orthorhombic Al2TeS2 (Cmc21, orthorhombic) was studied in r2SCAN+rVV10, where its magnetization M equals 0.00 μ_B/atom.
BaPd2Cd3 (P6/mmm) was studied in DFT-r2SCAN, where its calculated VBM–CBM gap equals 0.00 eV.
Within PBEsol, fully quasi-harmonic, Nb4SnB2S (P-6m2) is found to have a mean linear thermal expansion coefficient at room temperature (full QHA, PBEsol) of 6.6 ×10⁻⁶ K⁻¹.
Within DFT-HSE06, InO (I4/mmm) is found to have a magnetization M of 0.00 μ_B/atom.
Within HSE06 (with PBE's spin-orbit coupling added), TlBi3O4I2 (Amm2) (gap: HSE06, wavelength: 1550, thickness: 500) is found to have a calculated lowest direct gap minus fundamental gap (SOC included) of 0.40 eV.
Na3AlAs2 (Ibam) was studied in r2SCAN+rVV10, where its lowest zone-center optical phonon frequency equals 67 1/cm and its maximum zone-center phonon frequency with LO-TO splitting equals 361 1/cm.
Within DFT-r2SCAN, rhombohedral BaNb2V2O10 (R-3m, rhombohedral) is found to have a density of 4.06 g/cm3, an energy relative to the most stable decomposition products of 716 meV atom⁻¹, a crystal binding energy relative to isolated atoms of 5.72 eV per atom and an electronic density of states at the Fermi level N(EF) of 0.11 per eV per atom.
tetragonal Cu5Zn2Ga (I4/mmm, tetragonal) was studied in DFT-r2SCAN, where its magnetization M equals 0.00 μ_B/atom.
demicheleite-(Br) (BiSBr) (Pnma) was studied in r2SCAN, of the electrons alone, where its birefringence magnitude equals 0.476 and its refractive index (RI) equals 2.741.
In the lab, LuCoC2 (Amm2) shows a band gap of 0 eV (a metal, no gap). LuCoC2 (Amm2) was studied in r2SCAN+rVV10, where its calculated VBM–CBM gap equals 0.00 eV.
Within DFT-PBEsol, cubic Pa3Sb4 (I-43d, cubic) is found to have a magnetization M of 0.00 μ_B/atom.
tetragonal LiBa2(BO3)F2 (P-421m, tetragonal) was studied in DFT-r2SCAN, where its magnetization M equals 0.00 μ_B/atom.